r2SCAN predicts that In3Ga3As2P4 in Cm has a mh* (harmonic average over directions) of 0.165 mₑ.
RPBE gives ordered W0.75Mo0.25B2 in P3m1, No. 156 a formation energy of -0.36 eV/atom.
r2SCAN predicts that the (100) surface of Ba2CdAs2 in Cmc21 (4.6 Å film) has an IP of 2.56 eV.
PBEsol+D3 gives a Cl_I center (2-fold site) in a sheet of TeI (tellurium monoiodide) (sublattice concentration 1/16) (remark: doubtful: it includes the strain energy of another functional's geometry) a ΔE_sub of -0.11 eV.
HSE03 predicts that a vanadium-on-titanium substitution in SrTiO3 (strontium titanate) in Pm, No. 6 (sublattice concentration 1/6) has a computed energy gap between occupied and unoccupied states of 1.687 eV, a net spin magnetisation per cell of 1 Bohr magnetons and a maximum spin magnetic moment on a single atom of 0.752 Bohr magnetons.
LDA predicts that CuW(010) surface in Cmme, No. 67 (slab thickness = 8.2 Å) (remark: doubtful) has a density of states at the Fermi level of 0.704 states/eV per atom.
r2SCAN predicts that B2Co2FeNi in Cm, No. 8 has a D(E) averaged from about 0.4 eV below to about 0.4 eV above EF of 0.676 states/eV per atom, a spin polarization ratio near the Fermi energy of -61.99 % and a maximum spin magnetic moment on a single atom of 2.468 Bohr magnetons.
r²SCAN+rVV10 gives a freestanding sheet of FMnO in Pnma, No. 62 (2-layer-thick film) a net magnetic moment μ of 1.33 μB per atom.
PBEsol predicts that Ga3Ta(100) surface in I4/mmm, No. 139 (slab thickness = 5.7 Å) has a computed band-gap energy of 0.00 eV.
PBEsol predicts that MnSe2Zn in P3m1, No. 156 has a formation energy of -0.40 eV/atom.
PBEsol predicts that a freestanding sheet of ClI2Y3 has a computed band-gap energy of 0.00 eV.
PET-OMAD-S+D3(BJ) (machine-learned potential) predicts that AlBGa2P4 in P-42m, No. 111 has a Voigt–Reuss–Hill shear modulus of 51.21 GPa, an E_Hill of 131.4 GPa and an enthalpy of mixing ΔH_mix from the P-43m end members AlGa3P4 and AlB3P4 of 45.35 meV/atom.
PBE+D3(BJ) predicts that Se substituting for I (site 3 of 6) in 6H-CdI2 in P3m1 (16.7% Se) has a net spin magnetisation per cell of 1 Bohr magnetons and a maximum spin magnetic moment on a single atom of 0.432 Bohr magnetons.
PBE predicts that a neutral Cu_Ga center in θ-CuGa2 (24-atom supercell, Cu-rich conditions) (remark: doubtful: it includes the strain energy of another functional's geometry) has a defect formation energy of -0.04 eV.
HSE06 predicts that the (11-20) surface of Hg2Zn3S4Se in R3m (4.0 Å film) has an IP of 6.39 eV.
LAK gives ordered Ta0.5Nb0.5W in P2/m, No. 10 a D(E) averaged from about 0.4 eV below to about 0.4 eV above EF of 0.690 states/eV per atom.
HSE06@PBE predicts that monoclinic AlGaO3(100) surface in C2/m, No. 12 (slab thickness = 5.9 Å) has a computed smallest valence-to-conduction band gap at the same k-point of 5.032 eV. In experiments on AlGaO3 (alloy, R-3c), the band gap is 6.45 eV (film, XPS energy-loss onset).
PBE predicts that a (110) thin film of Fe3Ni2 (parent-cubic {321} orientation, thickness of about 8 Å, with replacement of the outermost iron by ruthenium) has a D(E) averaged from about 0.2 eV below to about 0.2 eV above EF of 1.096 states/eV per atom, a spin polarization ratio near the Fermi energy of -29.70 % and a maximum spin magnetic moment on a single atom of 2.691 Bohr magnetons.
r2SCAN gives Ge2O6Ti in C222, No. 21 a density of 3.016 g/cm³, a mean NN distance of 1.744 Å, a cell length a of 5.409 Å, a b-axis length of 9.727 Å, a unit-cell parameter c of 6.051 Å and a mean interatomic distance between titanium and its 4 nearest neighbouring atoms of 1.802 Å.
LDA gives a freestanding sheet of InSSbSeTe (remark: doubtful) a CBM depth below vacuum of 5.33 eV.
PBEsol predicts that C3Ta2V in I4/mmm, No. 139 has a C33 of 666.8 GPa and a C44 of 176.2 GPa.
r2SCAN predicts that C2Na2Pt(11-20) surface in P-3m1, No. 164 (slab thickness = 9.1 Å) has an IP of 3.38 eV.
WC gives Ag3CaLi2 in P-3m1, No. 164 (remark: doubtful: it includes the strain energy of another functional's geometry) an enthalpy of mixing ΔH_mix from the Pm-3m end members LiAg and CaAg of 26.9 meV/atom.
PBEsol predicts that FeMnNi2(110) surface in Pmmm, No. 47 (slab thickness = 6.0 Å) (remark: not the ground state) has a net magnetic moment μ of 1.80 μB per atom.